r2SCAN run on HfAuIn (F-43m) finished: computed band gap = 0.5 eV
GW (G₀W₀@r2SCAN) run on BeMg3Te4 (I-42m) finished: computed band gap = 3.6 eV
r2SCAN+D4 run on CdAl2SeTe3 (P1), uniaxial [010] strain of -1.5% finished: computed band gap = 2.2 eV
HSE06 run on Be2ZnCdS4 (Pm), at the lattice parameters of Be2ZnCdSe4 finished: computed band gap = 3.1 eV
rev-vdW-DF2 run on A15 V3Ge (Pm-3n), uniaxial [001] strain of -1.5% finished: computed band gap = 0.0 eV [measured: unstrained V3Ge (Pm-3n): band gap 0 eV (a metal, no gap)]
HSE06 run on Sn5GeSi3C3 (Cm), (010) biaxial strain, ε∥ = +2%, ε⊥ = 0 finished: computed band gap = 0.0 eV
HSE06 run on CdInAlSe3Te (P1), uniaxial [100] strain of +3.6% finished: computed band gap = 2.1 eV
DSH run on Cd2InGa3O8 (R-3m), at the lattice parameters of Zn2InGa3O8 finished: computed band gap = 4.7 eV
r2SCAN+rVV10 run on CoMo3 (Immm), uniaxial [001] strain of +1% finished: computed band gap = 0.0 eV
rVV10+SOC run on Sn3VS7Te (P3m1) finished: computed band gap = 0.0 eV
LDA run on alpha-HgS finished: computed band gap = 1.3 eV [measured: band gap 2.0 eV (hexagonal, 300 K)]
r2SCAN+rVV10 run on Nb3Te2 (I4/mmm), biaxially strained by -2% in the (001) plane finished: computed band gap = 0.0 eV
PBEsol+SOC run on SrIrCuZn (R3m), uniaxial [1-100] strain of -0.5% finished: computed band gap = 0.0 eV
rVV10 run on ordered MgS0.5Te0.5 (I-42d), at 3 gigapascals finished: computed band gap = 2.6 eV
HSE06 run on KRhSe2 (R3m) finished: computed band gap = 1.8 eV
r2SCAN run on CsO3Cl (R3m) finished: computed band gap = 5.9 eV